DFT results

| Formula | Space group | System | Theory | Volume [Å³/atom] | expt. |
|---|---|---|---|---|---|
| Ni3Al4 | C2/m, no. 12 | - | GGA-PBE | 14.5 | - |
| MoAs2 (molybdenum diarsenide) | I4/mmm, no. 139 | - | PBE+D3(BJ) | 15.7 | MoAs2 (C2): volume = 16.77 Å³/atom (diffraction) |
| SrY2CoO5 | Immm | - | PET-OMat-S (machine-learned potential) | 13.6 | - |
| ZnSnO3 | C2/m | - | GGA-PBE | 12.7 | - |
| Pb2HfSnO6 | P4/mmm, no. 123 | at 2.5 GPa | GGA-PBEsol | 13.4 | - |
| BeCdSi2P4 | I-4, no. 82 | - | PET-OMat-S (machine-learned potential) | 19.2 | - |
| MoAg | Pmma, no. 51 | - | rev-vdW-DF2 | 16.4 | - |
| Sn4Ge9Si3 | Cm | -1% biaxial strain in the (100) plane | GGA-PBE | 25.6 | - |
| 2H-tungsten diselenide | P63/mmc, no. 194 | - | LDA | 19.6 | volume = 20.26 Å³/atom (diffraction) |
| Mg2CdZnO4 | P4mm, no. 99 | P4mm ordering, 29% unlike pairs | MACE-MPA-0 (machine-learned potential) | 11.1 | - |
| Hf2SnSiO8 | Cmm2 | -0.75% biaxial strain in the (010) plane | GGA-PBE | 11.3 | - |
| W3Mo5 | C2, no. 5 | (001)-plane biaxial strain: -1.2% | GGA-PBEsol | 15.2 | - |